Computed values

Calculations on Pd₄Pt₂Si₃ (Amm2) with r2SCAN yield a computed E_gap of 0.00 eV.
Calculations on a nanosheet of SnTeSe with PBEsol (remark: doubtful) yield a CBM depth below vacuum of 5.20 eV.
With PBE, we obtain for the (001) surface plane of monoclinic hafnium(IV) oxide (film thickness 5.3 Å) a valence band maximum below the vacuum level of 7.04 eV.
Calculations on substitutional N on the B site in AlB2-type hafnium diboride (P6/mmm) (+1.6% (0001) epitaxial strain, dopant fraction 1/16) with PBE (remark: doubtful: it includes the strain energy of another functional's geometry) yield a substitution energy E_sub of 3.65 eV.
Calculations on a neutral vacant S site in a sheet of tungsten(IV) sulfide (supercell of 36 atoms at an in-plane biaxial strain of +1.2%) with PBE yield a computed largest gap near EF of 1.283 eV and a computed E_gap (HOMO-LUMO) of 1.283 eV.
With PET-MAD-S 1.6 (machine-learned potential), we obtain for the (0001) surface plane of hexagonal close-packed lutecium (film thickness 10.7 Å) a specific surface energy of 1.24 J/m2.
Calculations on the (010) surface plane of SnSiO₄ (Cmmm) (film thickness 12.9 Å) with LDA (remark: doubtful: it includes the strain energy of another functional's geometry) yield a specific surface energy of 1.50 J/m2.
Calculations on the (11-20) surface of MgIn2N2 (R-3m) (5.0 Å film) with PBE yield an average nearest-neighbor distance ⟨dNN⟩ of 2.121 angstrom, a film thickness measured between the outermost atomic centers of 3.586 angstrom and a smallest interatomic separation of 2.069 angstrom.
With rVV10, we obtain for a nanosheet of α-germanium(II) selenide (Pnma) (1 monolayer) a CBM depth below vacuum of 3.55 eV. As measured, GeSe (Pnma) has an electron affinity of 4.27 eV (ionisation energy less the band gap).
Calculations on a thin film exposing the (112̄0) face of In₂PAs (thickness ≈ 10 Å, indexed as {110} in the underlying cubic cell) with PBE yield an electronic density of states near the Fermi level (within about 0.2 eV) of 0.545 states/eV per atom.
Calculations on substitutional O on the N site in In₂NP (P3m1) (site fraction 1/9) with PBE+D3(BJ) (remark: doubtful: it includes the strain energy of another functional's geometry) yield a substitution energy E_sub of -2.42 eV.
Calculations on a neutral Cd-on-Mg antisite in Cd₄Mg₂S₃Se₃ (P3̄m1) (supercell size: 36 atoms) with PBE yield a mean outward displacement of first-shell atoms from the defect site of 0.072 angstrom and a displacement d_max of the most displaced host atom of 0.077 angstrom.
With PBEsol, we obtain for the (100) surface plane of Li₂CrF₆ (P4₂/mnm) (film thickness 9.1 Å) an average nearest-neighbor distance ⟨dNN⟩ of 1.808 angstrom, a film thickness measured between the outermost atomic centers of 9.021 angstrom and a smallest interatomic separation of 1.705 angstrom.
With PBE, we obtain for wurtzite cadmium monosulfide (P6₃mc) a formation enthalpy of -0.66 eV per atom. When it is measured, the formation enthalpy is -161.9 kJ/mol (greenockite, 298.15 K).
Calculations on the (11-20) surface of VMoN2 (P-6m2) (8.5 Å film) with LDA yield an electronic density of states near the Fermi level (within about 0.2 eV) of 0.583 states/eV per atom.
With PET-MAD-S 1.6 (machine-learned potential), we obtain for alpha-cesium hydrogen fluoride an average volume per atom of 18.1 Å³/atom.
With PBEsol, we obtain for a neutral Si vacancy (site 3 of 3) in Pd2Ni2GeSi3 (Pm) (32-atom cell, from the pure elements) (remark: doubtful: it includes the strain energy of another functional's geometry) a ΔEf of 1.62 eV.
With r2SCAN, we obtain for the (010) surface plane of Mg₃Zn₃SSe₅ (Cm) (film thickness 18.5 Å) a valence band maximum below the vacuum level of 6.31 eV.
With r2SCAN, we obtain for substitutional C on the N site (next to 4 Hf and 2 Zr) in HfZr₂N₃ (I4/mmm) (x_C = 6.67%) a unit-cell edge length a of 3.230 angstrom, a length of lattice vector c of 13.74 angstrom, a ⟨d⟩ from the doped site to its 6 NNs of 2.281 angstrom and a ΔV/V (per-atom volumes) of 0.526 %.
With optB86b-vdW, we obtain for the (001) surface plane of rock salt yttrium monoselenide (film thickness 14.2 Å) a WF of 2.93 eV.
Calculations on a nanosheet of r-boron nitride (R3m) (thickness of 3 layers) with MS2 (remark: doubtful) yield a CBM depth below vacuum of 1.04 eV. As measured, BN (cubic, F-43m) has an electron affinity of -0.3 eV.
With PBE0@PBE, we obtain for a nanosheet of Pb₄Te₃Se a computed E_gap of 1.98 eV.
With PBE0, we obtain for Co substituting for Li (site 1 of 3) in Li4H3O3Br (P21/m) (12.5% Co) a computed E_gap (HOMO-LUMO) of 2.728 eV, a net spin magnetization integrated over the cell of 2 μ_B and a maximum spin magnetic moment on a single atom of 1.865 μ_B.
With PBEsol, we obtain for Ti₃Pb (P6₃/mmc) a unit-cell edge length a of 5.904 angstrom, a length of lattice vector c of 4.745 angstrom, a ρ_calc of 8.135 g/cc, an average nearest-neighbor distance ⟨dNN⟩ of 2.879 angstrom and a smallest interatomic separation of 2.854 angstrom.